First-principles data

Pb2SnSe3 (I4/mmm), (100) surface, 6.4 Å film; DFT (LDA); computed Eg: 0.00 eV [observed: Pb2SnSe3 (alloy, Fm-3m): band gap = 0.1 eV (film, doped, 2 K, infrared Landau-level magneto-spectroscopy)]
Ag4WO4 (I4/mmm), (001) surface, 7.3 Å film; DFT (LDA); computed minimum direct energy gap: 0.225 eV
MoSeTe (P6₃mc); HSE06@PBE; computed Eg: 0.92 eV
CdGa₂GeN₄ (I4̄), Hg_Cd, under +1.5% of biaxial strain in the (001) plane, 1 in 4; PET-OMat-S (machine-learned potential); ΔE_sub: 1.37 eV
ScSi₂TaO₈ (I4̄m2), neutral Vac_Si (site 1 of 2), 36-atom cell, from the pure elements; MACE-MPA-0 (machine-learned potential); formation energy: 11.84 eV
HfSiO₄ (Cmmm), Cl_O (next to 2 Si), 12.5% Cl; DFT-PBE (remark: doubtful); cell length b: 7.635 Å; average distance from the impurity site to the 2 nearest atoms: 2.442 Å
TiSnS₃Se (P3m1), Zr_Sn, 1 in 4; PBE+D3(BJ); ΔE_sub: -2.75 eV
(010)-oriented fergusonite YNbO₄ surface (C2/c), 10.9 Å film; DFT (r2SCAN); E_vac − E_CBM: 3.46 eV
TiAl₂GaO₆ (R3); DFT-PBEsol; atomic volume: 9.4 A^3/atom
thiospinel CuTi2S4 (Fd-3m); DFT-PBE (remark: doubtful); density of states within about 0.4 eV of the Fermi energy: 0.479 states/eV per atom
(101̄0)-oriented ZrTi₂C₃ surface (P3̄m1), 8.2 Å film; DFT-PBE; density of states within about 0.2 eV of the Fermi energy: 0.631 states/eV per atom
lautite (CuAsS) (Pnma), (100) surface, 11.3 Å film; BLYP; E_vac − E_CBM: 3.87 eV
GeSi₃O₈ (C2), Ga_Si (site 2 of 2), 1 in 6; DFT-PBE; M_tot per cell: 0.999 μ_B; highest spin magnetic moment among all atomic sites: 0.135 μ_B
SnSSe, As_Se in a sheet, 8.33% As; DFT-PBE; M_tot per cell: 1 μ_B; highest spin magnetic moment among all atomic sites: 0.147 μ_B
(010)-oriented Ga₃PAs₂ surface (Imm2), 6.0 Å film; HSE06@PBE; E_vac − E_CBM: 4.53 eV
Ga₂SeS (R3m), isolated sheet, 3 layers; rev-vdW-DF2 (remark: doubtful); E_vac − E_CBM: 4.12 eV
Na2NiAlF7 (Imma), neutral Al vacancy, 44-atom cell; DFT (r2SCAN); computed max. energy gap near EF: 1.124 eV; computed HOMO-LUMO energy gap ΔEHL: 0.000 eV
HfTiN₂ (P6̄m2); PET-MAD-S 1.6 (machine-learned potential); elastic modulus C44: 154.8 GPa
Mn₃Pt (P6₃/mmc); DFT-PBE (remark: doubtful: it includes the strain energy of another functional's geometry); heat of formation: -0.12 eV/atom
BiSbSeTe₂, neutral Te_Sb in a sheet, 20-atom cell; DFT-PBEsol (remark: doubtful); work function: 4.52 eV
PtS₂ (P3̄m1), isolated sheet, 2 layers; DFT (r2SCAN); valence band maximum below the vacuum level: 5.76 eV
NiAs-type NiBi; DFT-PBEsol; density of states within about 0.4 eV of the Fermi energy: 0.629 states/eV per atom
(100)-oriented Y₂ScInN₄ surface (I4/mmm), 9.5 Å film; DFT-PBE; valence band maximum below the vacuum level: 3.43 eV
(112̄0)-oriented MgRuN₂ surface (R3m), 9.8 Å film; DFT-PBE; valence band maximum below the vacuum level: 3.80 eV